DFT results

Task: estimate the DFT-HSE06 result for LaTiSbO6 [P312].
Answer: calculated VBM–CBM gap 4.69 eV

Q: What does DFT-HSE06 give for W$_{2}$Sr$_{2}$N$_{5}$ [C2/m, monoclinic]?
A: The calculated VBM–CBM gap is 0.88 eV.

Q: What does r2SCAN+rVV10 give for Bi$_{2}$Si$_{3}$O$_{9}$ [P6$_{3}$/m, hexagonal]?
A: The calculated VBM–CBM gap is 4.22 eV.

Task: estimate the r2SCAN+D4 result for Cd$_{3}$I$_{2}$ [C2/m, monoclinic].
Answer: calculated VBM–CBM gap 0.80 eV

Task: estimate the DFT-r2SCAN result for lanthanum zinc chromium sulfide (La3ZnCrS7) [P63].
Answer: calculated VBM–CBM gap 1.37 eV

In experiments on LaGaO3 (Pnma), the band gap is 4.4 eV.
Task: estimate the DFT-HSE06 result for rhombohedral lanthanum gallium oxide [R$\bar{3}$c, rhombohedral].
Answer: calculated VBM–CBM gap 5.47 eV

Q: What does DFT-r2SCAN give for GaBa$_{3}$Ge$_{3}$ [Imm2, orthorhombic]?
A: The calculated VBM–CBM gap is 0.00 eV.

Q: What does DFT-r2SCAN give for Li$_{8}$As$_{2}$Te [R$\bar{3}$m, rhombohedral]?
A: The calculated VBM–CBM gap is 1.84 eV.

Q: What does r2SCAN+U give for V$_{4}$Zn$_{3}$AgO$_{12}$ [R$\bar{3}$, rhombohedral]?
A: The calculated VBM–CBM gap is 0.54 eV.

Experiment gives TiO2 (anatase, I41/amd) a band gap of 3.2 eV (bulk value).
Q: What does DFT-HSE06 give for ramsdellite titanium(IV) oxide?
A: The calculated VBM–CBM gap is 4.17 eV.

In the lab, CaMg2N2 (P-3m1) shows a band gap of 3.25 eV (powder, optical reflectance).
Task: estimate the evGW0 result for calcium magnesium nitride [P$\bar{3}$m1, trigonal].
Answer: calculated VBM–CBM gap 3.92 eV

Task: estimate the DFT-HSE06 result for Nd2InNbO7 [Imma] (remark: 4f levels left out).
Answer: calculated VBM–CBM gap 4.32 eV